Simulation summary

crystal, space group, system, method, volume [Å³ per atom], expt.
BeZrIrAl, "F4̄3m, no. 216", -, DFT-PBEsol, 15, -
Sn₃SSeTe, "C2, no. 5", -, optB88-vdW, 30, -
C₅H₁₃N₃O₃, "P1̄, no. 2", -2% biaxial strain parallel to (001), r2SCAN+D3(BJ), 8, "unstrained C5H13N3O3 (P-1): volume 9.02 Å³/atom (120 K, diffraction)"
CaNi₂AlIn, "I4̄m2, no. 119", -, BEEF-vdW, 19, -
Y₄AuCd, "P4/mmm, no. 123", -, SCAN+rVV10, 27, -
Sr₂PtAuGa₁₂, "I4/mmm, no. 139", +3% biaxial strain parallel to (100), DFT-PBEsol, 20, -
C₂ClNO, "P1̄, no. 2", -, PBEsol+D3(BJ), 15, -
nickel monosilicide, "C2/m, no. 12", -, CHGNet 0.3.0 (machine-learned potential), 12, NiSi (Pnma): volume 12.10 Å³/atom (diffraction)
epsilon-cobalt metal, "P4₁32, no. 213", -3% biaxial strain parallel to (110), EAM (force field), 11, "unstrained Co (Fm-3m): volume 11.13 Å³/atom (291 K, diffraction)"
ZnSc₂GeO₆, "P3̄m1, no. 164", -, SevenNet-l3i5+D3(BJ) (machine-learned potential), 12, -
GeGaPSe, "P3m1, no. 156", -, PET-OMat-S+D3(BJ) (machine-learned potential), 22, -
C14 YOs2, P63/mmc, -, DFT (r2SCAN), 18, -